Simulation summary

When zirconium germanate (ZrGeO4) (space group Cmmm) (+0.75% (001) biaxial strain) is calculated with PBEsol, the computed band gap is 1.32 eV.

In the lab, CoAsS (Pca21) shows a volume of 14.49 Å³/atom (diffraction). When cobalt sulfarsenide (CoAsS) (space group Pca21) is calculated with LDA, the mean atomic volume is 13.6 Å³ per atom.

When LiAgO2 (space group C2/c) is calculated with GW (G0W0@r2SCAN), the computed direct gap E_g,dir is 2.982 eV.

We ran vdW-DF-cx on GePb2Si2C4Sn (space group P1) and found that its computed direct gap E_g,dir is 0.586 eV.

In experiments on Bi2S3 (Pnma), the smallest direct gap is 1.7 eV (electrodeposited film). We ran HSE06+D3(BJ) on bismuthinite (bismuth sulfide) and found that its computed direct gap E_g,dir is 1.914 eV.

We ran DD-PBE0 on InAlO3 (space group R3m) and found that its computed band gap is 4.61 eV.

When rubidium cadmium chloride (RbCdCl3) (space group P63/mmc) (-1.5% (10-10) biaxial strain) is calculated with HSE06, the computed band gap is 4.91 eV.

When SnO2 (P42/mnm) is measured, the volume is 11.97 Å³/atom (diffraction). When SnO2 (space group Pmn21) is calculated with r²SCAN, the mean atomic volume is 11.3 Å³ per atom.

When Li2ZnSiS4 (space group I-4) is calculated with PET-OMAD-S (machine-learned potential), the formation energy from the elements is -1.04 eV atom⁻¹.

Measurements on unstrained InN (hexagonal, P63mc) find a = 3.548 Å. Measurements on unstrained InN (wurtzite, P63mc) find a density of 6810 kg/m³ (300 K). When w-indium nitride (ε_[1-100] = +3%, uniaxial) is calculated with r²SCAN, the cell parameter a is 3.622 Å, the unit-cell edge length c is 5.684 Å, the density ρ is 6.765 g/cc, the average nearest-neighbour interatomic distance is 2.172 Å, the shortest N–neighbor distance in the first coordination shell is 2.172 Å and the first-shell N bond distance (max.) is 2.180 Å.

When RbGaH (space group R-3m) is calculated with PBEsol, the mean atomic volume is 23.2 Å³ per atom.

We ran r2SCAN+rVV10 on PbSnSeTe (space group Amm2) (-1% (010) biaxial strain) and found that its cell parameter a is 4.432 Å, its b lattice parameter is 4.431 Å, its unit-cell edge length c is 12.08 Å, its density ρ is 7.453 g/cc, its average nearest-neighbour interatomic distance is 2.857 Å and its shortest Se–neighbor distance in the first coordination shell is 2.666 Å.

We ran HISS on Ca3Cd2 (space group Immm) and found that its mean atomic volume is 33.2 Å³ per atom.

When InGaAl2N4 (space group R-3m) (+1% (0001) biaxial strain) is calculated with PBEsol on HSE06 bands+SOC, the direction-averaged μ_e at 300 K is 452.1 cm² V⁻¹ s⁻¹, the 300 K electron mobility averaged within the strain plane is 430.2 cm² V⁻¹ s⁻¹, the electron mobility perpendicular to the strained plane at 300 K is 495.7 cm² V⁻¹ s⁻¹, the p-type carrier mobility at 300 K (orientational average) is 50.38 cm² V⁻¹ s⁻¹, the mean in-plane hole mobility at 300 K (plane of strain) is 34.20 cm² V⁻¹ s⁻¹ and the out-of-plane hole mobility at 300 K (normal to the strain plane) is 82.72 cm² V⁻¹ s⁻¹.

When Ti3MoGe2 (space group P2/m) is calculated with PBEsol, the density of states within about 0.4 eV of the Fermi energy is 0.687 states/eV per atom.

When SrScIn (space group P4/nmm) is calculated with PBEsol, the bulk modulus B_0 is 36 GPa.